At the RPBE level, the scandium bismuth antimonide Sc₆BiSb (#187) shows a mean density of states in a window of roughly ±0.2 eV centred on EF of 1.386 states/eV per atom.
According to vdW-DF, the Fe-Pt compound Fe₂Pt (#155) has a mean density of states in a window of roughly ±0.2 eV centred on EF of 1.093 states/eV per atom, a DOS spin polarization near EF of -68.64 % and a maximum local spin moment of 2.805 Bohr magnetons.
When Nb (Im-3m) at ambient pressure is measured, the volume is 17.98 Å³/atom (diffraction). According to EAM (force field), body-centered cubic niobium metal (under an applied pressure of 2 GPa) has a volume of 17.9 Å³ per atom.
According to Tersoff (force field), GeSi₃ (#156) (biaxially strained by -3% in the (0001) plane) has a strain energy of 25.05 meV per atom and a mean in-plane stress σ∥ (positive = tensile) of -6.692 GPa.
At the DFT-PBEsol level, ZrNb₃C₂N₂ (#164) (ordered P-3m1 structure with 25% unlike-atom pairs) shows an E_f of -1.07 eV atom⁻¹.
According to DFT-PBEsol, Mg₂SnSiN₄ (#82) (biaxially strained by -3% in the (001) plane) has a calculated direct gap Eg,dir of 2.437 eV.
At the HSEsol level, a sheet of CuI (-3% uniaxial strain in its plane, at right angles to a shortest lattice vector) shows an E_vac − E_CBM of 2.40 eV.
At the DFT-r2SCAN level, Cd4SeTe3 (Pmm2) (-4.5% biaxial strain in the (100) plane) shows a harmonic mean of the directional hole effective masses of 0.234 mₑ and a mean in-plane stress σ∥ (positive = tensile) of -2.954 GPa.
When unstrained SrTiO3 (cubic perovskite, Pm-3m) is measured, the smallest direct gap is 3.77 eV (single crystal, 300 K, spectroscopic ellipsometry). At the GW (G0W0@LDA) level, cubic SrTiO3 (Pm-3m) (-1.2% uniaxial strain along [111]) shows a calculated direct gap Eg,dir of 3.744 eV.
According to DFT (LDA), orthorhombic dimolybdenum carbide (biaxially strained by +1% in the (001) plane) has a mean density of states in a window of roughly ±0.4 eV centred on EF of 0.568 states/eV per atom, a strain energy of 4.381 meV per atom and a mean in-plane stress σ∥ (positive = tensile) of 5.642 GPa.
According to MACE-MPA-0 (machine-learned potential), the strontium tin titanium oxide Sr₂SnTiO₆ (#87) has a volume of 12.9 Å³ per atom.
At the DFT-PBE level, 1T-platinum ditelluride (under biaxial strain of -1.5% in the (10-10) plane, other dimensions fixed) shows an avg. NN distance rNN of 2.710 Å, a min. Pt–1NN distance of 2.710 Å and a d_max from Pt to its first coordination shell of 2.721 Å.
According to DFT-PBE, the mercury zinc sulfide Hg₄ZnS₅ (#160) has a calculated bandgap energy of 0.00 eV.
At the PBE+D3(BJ) level, Ca₃AsSb (#221) (uniaxial strain ε = -1.2% along [110]) shows a volume of 31.5 Å³ per atom.
According to GFN1-xTB (tight binding), GeSi₃C₃Sn (#156) (remark: without LO-TO splitting) has a highest phonon wavenumber at q = 0 (without LO–TO splitting) of 768 cm-1.
According to DFT-PBEsol, the V-Nb-Mo compound VNbMo₂ (#10) (using the TaNbMo₂ cell parameters) has a calculated bandgap energy of 0.00 eV.
According to DFT-PBEsol, SbNbS₄ (#65) has a volume of 22.5 Å³ per atom.
According to DFT-r2SCAN, CsRbAgBiCl₆ (#216) has a harmonic mean of the directional hole effective masses of 0.429 mₑ.
At the DFT-PBE level, Li₂Cd₂NP (#160) (remark: doubtful: it includes the strain energy of another functional's geometry) shows an E_f of -0.16 eV atom⁻¹.
According to DFT-PBEsol, the potassium indium titanium oxide KInTi₂O₆ (#123) (under an applied pressure of 5 GPa) has a volume of 11.2 Å³ per atom.
According to DFT-PBE, a sheet of Sb₂SeTe₂ has a calculated bandgap energy of 0.66 eV.
According to PBEsol+U, the barium titanium tin oxide Ba₃Ti₂SnO₉ (#65) (under an applied pressure of 2.5 GPa) has a volume of 13.1 Å³ per atom.
At the r2SCAN+rVV10 level, a sheet of hafnium zirconium tin selenide HfZrSn₂Se₈ shows an IP of 6.18 eV.
According to B3LYP, ZrHf3O8 (Cmmm) has a calculated direct gap Eg,dir of 5.671 eV.